Within r2SCAN, WC-type VC (+2% biaxial strain in (0001), no Poisson relaxation) is found to have a DOS near EF (about ±0.2 eV) of 0.353 states/eV per atom, an average band velocity magnitude at EF of 3.561 10⁵ m/s, a spin polarisation of the electronic states near the Fermi level of 15.13 %, a largest on-site spin moment of 0.820 Bohr magnetons, an energy relative to the unstrained structure of 14.34 meV atom⁻¹ and an average in-plane normal stress (+ tensile, − compressive) of 11.94 GPa.
Within PET-MAD-S 1.6 (machine-learned potential), ZrCo6Ge6 (space group #191) (+1% biaxial strain parallel to (0001)) is found to have an atomic volume of 13.1 Å3/atom. When unstrained ZrCo6Ge6 (P6/mmm) is measured, the volume is 13.32 Å³/atom (diffraction).
Within PBEsol, PbSrTi2O6 (space group #225) is found to have an atomic volume of 11.9 Å3/atom.
Within PET-MAD-S 1.6 (machine-learned potential), Ge2Sb2Te5 (space group Cm) is found to have an atomic volume of 31.9 Å3/atom.
Mn3Fe3Ge2 (space group #187) was studied in PBEsol, where its a equals 5.086 Å, its unit-cell edge length c equals 4.083 Å, its theoretical density equals 8.670 g/cm^3, its mean nearest-neighbour distance equals 2.474 Å, its minimum first-shell coordination distance d_min of Mn equals 2.441 Å and its distance from Mn to its farthest first-shell neighbor equals 2.646 Å.
Within PBEsol, BeF2 (space group #225) is found to have a calculated minimum direct energy gap of 7.506 eV.
Hf2TiC3 (space group I4/mmm) was studied in PBE, where its atomic volume equals 11.8 Å3/atom.
Within Stillinger-Weber (force field), 6H-ZnS (initial space group P63mc) is found to have an atomic volume of 19.8 Å3/atom. When ZnS (4-layer polytype, P63mc) is measured, the volume is 19.81 Å³/atom (diffraction).
Within PBE, Mo3Ni (space group #221) (remark: doubtful: it includes the strain energy of another functional's geometry) is found to have a formation energy per atom of 0.12 eV atom⁻¹.
BaCuSF (space group #129) (constrained to the BaCuSeF lattice) was studied in WC, where its calculated minimum direct energy gap equals 1.582 eV. In experiments on unstrained BaCuSF (P4/nmm), the band gap is 3.2 eV (optical measurement).
Within r2SCAN, cubic CaTiO3 (space group #221) (remark: doubtful) is found to have a mh* (harmonic average over directions) of 1.152 m_0.
TiYAl2O6 (space group P4/mmm) was studied in PBEsol, where its DOS near EF (about ±0.2 eV) equals 0.281 states/eV per atom, its spin polarisation of the electronic states near the Fermi level equals 99.78 % and its largest on-site spin moment equals 0.975 Bohr magnetons.
GdCuSb2 (space group #129) (-1% biaxial strain parallel to (100)) was studied in CHGNet 0.3.0 (machine-learned potential), where its atomic volume equals 23.1 Å3/atom.
CoPtPd2Si4 (space group #6) was studied in MACE-MPA-0 (machine-learned potential), where its Hill shear modulus equals 68.39 GPa, its isotropic Young's modulus in the Voigt–Reuss–Hill (VRH) scheme equals 180.5 GPa, its νH equals 0.319, its longitudinal sound speed in the polycrystalline material equals 5.504 km/s, its polycrystalline shear wave velocity equals 2.835 km/s and its Debye temperature from elastic constants equals 391.0 K.
NdLaCrGa6 (space group #216) was studied in PET-OMat-S (machine-learned potential), where its compression modulus equals 68 GPa.
Within PET-OMat-S (machine-learned potential), Re2SeTe3 (space group #156) (remark: doubtful: it includes the strain energy of another functional's geometry) is found to have a formation energy per atom of 0.12 eV atom⁻¹.